Calculated properties

Within GGA-PBEsol, a Zn-for-Pt substitution in Ti<sub>6</sub>PtSn (Pm-3) (1/4 substitution) is found to have a density of states within about 0.4 eV of the Fermi level of 1.124 states/eV per atom.
The (100) facet of NaAgF<sub>2</sub> (C2/m) (d<sub>slab</sub> = 10.9 Å) was studied in HSEsol, where its electron affinity equals 3.30 eV.
A Sn-for-Al substitution (site 1 of 3) in GaAl<sub>5</sub>As<sub>4</sub>Sb<sub>2</sub> (P2) (1/10 substitution) was studied in r²SCAN, where its substitution energy equals 1.62 eV.
Within PET-OMat-S+D3(BJ) (machine-learned potential), a 2D form of In<sub>3</sub>GaTeSe<sub>3</sub> (Pm) (2L) is found to have a cleavage energy of 0.31 J/m2.
Within AK13, TiPt<sub>4</sub>S<sub>10</sub> (P-3m1) is found to have a calculated widest gap near the Fermi level of 0.377 eV and a calculated gap between filled and empty levels of 0.377 eV.
Within N12, Ca<sub>5</sub>Zn<sub>4</sub>Ga (P4/mmm) is found to have a density of states within about 0.2 eV of the Fermi level of 0.643 states/eV per atom.
Within rev-vdW-DF2, Hf<sub>5</sub>S<sub>6</sub>Te<sub>4</sub> (P3m1) (remark: doubtful: the average over energy may be far from the value at the Fermi level itself, and can even change the other way) is found to have a density of states within about 0.4 eV of the Fermi level of 0.281 states/eV per atom.
Within N12-SX, the (100) facet of Sc<sub>2</sub>Si<sub>3</sub> (Fdd2) (d<sub>slab</sub> = 9.0 Å) (remark: doubtful: it includes the strain energy of another functional's geometry) is found to have a surface energy of 1.49 J/m2.
An Al-for-Si substitution (site 1 of 3) in Sr<sub>2</sub>Pt<sub>3</sub>GaSi<sub>4</sub> (C222) (1/12 substitution) was studied in r2SCAN-L (remark: doubtful: it includes the strain energy of another functional's geometry), where its substitution energy equals -0.52 eV.
The (110) surface of Sc2InAlN4 (P4/mmm) (4.4 Å film) was studied in HSE12, where its electron affinity equals 2.78 eV.
VMo5Ge2 (P-4m2) was studied in r²SCAN, where its density of states within about 0.4 eV of the Fermi level equals 0.494 states/eV per atom.
Within HSE, As substituting for Nb in L12 NbRu3 (Pm-3m) (1 in 8) (remark: doubtful) is found to have a substitution energy of 1.59 eV.
The (11-20) facet of Sc<sub>2</sub>C (P-3m1) (d<sub>slab</sub> = 6.6 Å) was studied in r²SCAN, where its density of states within about 0.2 eV of the Fermi level equals 0.557 states/eV per atom.
Within MS0, Ta<sub>2</sub>RuPt (I4/mmm) is found to have a density of states within about 0.2 eV of the Fermi level of 0.645 states/eV per atom and a mean Fermi velocity of 5.841 10⁵ m/s.
Within PBEsol+DMFT, a neutral Ni vacancy (next to 2 Al and 10 Ni) in Ni<sub>8</sub>Al (I4/mmm) (27-atom simulation cell) is found to have a largest lasting moment of a d shell in the paramagnet of 0.315 μB and a largest instantaneous moment of a d shell of 1.037 μB.
A neutral Sn vacancy in CuSnBiSe3 (P21/m) (24-atom cell, from the pure elements) was studied in PET-OMat-S (machine-learned potential), where its formation energy equals 0.83 eV.
The (001) facet of VOF (P4<sub>1</sub>2<sub>1</sub>2) (d<sub>slab</sub> = 4.6 Å) was studied in HSE12, where its magnetic moment equals 0.67 μB/atom.
A neutral Ag vacancy (next to 5 Ag and 7 Cu) in Ag3Cu4 (P1) (35-atom cell) was studied in r2SCAN+rVV10+SOC, where its density of states within about 0.4 eV of the Fermi level equals 0.287 states/eV per atom.
Experiment gives undoped ZrSiO4 (I41/amd) a band gap of 7.1 eV (estimate from synchrotron-excited luminescence spectra). Within MS-PBEl, a Co-for-Si substitution in reidite (ZrSiO<sub>4</sub>) (I4<sub>1</sub>/a) (1/4 substitution) is found to have a calculated widest gap near the Fermi level of 1.911 eV and a calculated gap between filled and empty levels of 0.335 eV.
A sheet of Ge2S3Se was studied in r2SCAN+rVV10 (remark: doubtful: it includes the strain energy of another functional's geometry), where its formation energy equals -0.23 eV/atom.
Within SCAN+rVV10, a neutral Ta vacancy (site 1 of 3) in Ta<sub>4</sub>Nb<sub>3</sub>VC<sub>8</sub> (P2/m) (32-atom cell, chemical potentials of the pure elements) (remark: doubtful: it includes the strain energy of another functional's geometry) is found to have a formation energy of 4.16 eV.
Within GGA-PBEsol, a Ge-for-Si substitution in Co<sub>2</sub>ZrSi<sub>2</sub> (I4/mmm) (1/10 substitution) is found to have a density of states within about 0.4 eV of the Fermi level of 0.582 states/eV per atom.
In experiments on LaVO4 (monoclinic monazite, P21/c), the band gap is 3.5 eV (powder). tetragonal LaVO<sub>4</sub> (I4<sub>1</sub>/amd) was studied in HSEsol, where its calculated widest gap near the Fermi level equals 4.649 eV and its calculated gap between filled and empty levels equals 4.649 eV.
A neutral H interstitial defect in In<sub>3</sub>Al<sub>2</sub>NP<sub>4</sub> (Cm) (30-atom cell, chemical potentials of the pure elements) was studied in GGA-PBEsol, where its formation energy equals 0.23 eV.
Experimentally, bulk Sc2S3 (Fddd) has a band gap of 2.78 eV. Within HISS, the (10-10) facet of Sc<sub>2</sub>S<sub>3</sub> (R-3c) (d<sub>slab</sub> = 3.7 Å) is found to have a calculated band gap of 3.99 eV.
Within HSE12s, AgTaS<sub>3</sub> (Cmcm) (remark: doubtful: the average over energy may be far from the value at the Fermi level itself, and can even change the other way) is found to have a density of states within about 0.4 eV of the Fermi level of 0.011 states/eV per atom.
Within PET-OMAD-S (machine-learned potential), the (100) surface of BeZnS2 (Pna21) (6.2 Å film) is found to have a surface energy of 0.53 J/m2.
CdZn<sub>2</sub>SeTe<sub>2</sub> (C222) was studied in r²SCAN, where its lattice constant a equals 4.245 Å, its lattice constant b equals 7.432 Å and its lattice constant c equals 9.817 Å.
Within HSE, a P-for-C substitution (next to 1 H) in ZnC<sub>4</sub>H<sub>2</sub>O<sub>4</sub> (C2/c) (P doping level: 6.25%) is found to have a calculated gap between filled and empty levels of 2.252 eV, a net spin moment of the cell of 1 μB and a largest spin moment on one atom of 0.157 μB.
Within r²SCAN, ScTi3As2 (I4mm) is found to have a lattice constant a of 3.742 Å, a lattice constant c of 14.47 Å, a density of 5.544 g/cm³, a mean distance to the nearest neighbour of 2.681 Å and a mean distance from As to its 9 nearest neighbours of 2.711 Å.
Within HSE, V<sub>2</sub>Ru<sub>3</sub>Ge<sub>2</sub> (R3m) is found to have a calculated smallest direct gap of 1.533 eV.
Within GGA-PBEsol, the (010) facet of BeHgZnTe<sub>3</sub> (Imm2) (d<sub>slab</sub> = 6.4 Å) is found to have an electron affinity of 4.00 eV.